DFT results

1. gamma-CuTi: PBE (remark: without LO-TO splitting) highest phonon wavenumber at q = 0 (without LO–TO splitting) 298 cm-1
2. MgZnO2 in Cmmm, -1.6% biaxial strain in the (001) plane: r2SCAN (remark: without LO-TO splitting) highest phonon wavenumber at q = 0 (without LO–TO splitting) 613 cm-1
3. Ag12Sn3Sb in Pmm2: MACE-MPA-0 (machine-learned potential) (remark: without LO-TO splitting) highest phonon wavenumber at q = 0 (without LO–TO splitting) 130 cm-1
4. Ti<sub>2</sub>Hf<sub>4</sub>CN<sub>5</sub> in P-3m1: PET-OMAD-S (machine-learned potential) (remark: without LO-TO splitting) highest phonon wavenumber at q = 0 (without LO–TO splitting) 705 cm-1
5. LaSr in P-6m2: PET-MAD-S 1.6 (machine-learned potential) (remark: without LO-TO splitting) highest phonon wavenumber at q = 0 (without LO–TO splitting) 103 cm-1
6. anatase-type tin(IV) oxide: PBE (remark: without LO-TO splitting) highest phonon wavenumber at q = 0 (without LO–TO splitting) 683 cm-1; vs expt.: SnO2 (rutile, P42/mnm): highest zone-centre phonon = 779.2 cm⁻¹ (powder, Raman)
7. ZrPbBa<sub>2</sub>O<sub>6</sub> in P4/mmm: MACE-MPA-0 (machine-learned potential) (remark: without LO-TO splitting) highest phonon wavenumber at q = 0 (without LO–TO splitting) 677 cm-1
8. Mo2Se3Te in P3m1, -1.5% uniaxial strain along [11-20], other dimensions held: MACE-MPA-0+D3(BJ) (machine-learned potential) (remark: without LO-TO splitting) highest phonon wavenumber at q = 0 (without LO–TO splitting) 333 cm-1
9. ScNbO4 in P-4m2: PBE (remark: without LO-TO splitting) highest phonon wavenumber at q = 0 (without LO–TO splitting) 636 cm-1
10. VSi4C4Sn in P3m1: PET-OMat-S (machine-learned potential) (remark: without LO-TO splitting) highest phonon wavenumber at q = 0 (without LO–TO splitting) 865 cm-1
11. SnSi2 in I-4m2: GFN1-xTB (tight binding) (remark: without LO-TO splitting) highest phonon wavenumber at q = 0 (without LO–TO splitting) 442 cm-1
12. BaCaYAsO6 in F-43m: PBE (remark: without LO-TO splitting) highest phonon wavenumber at q = 0 (without LO–TO splitting) 752 cm-1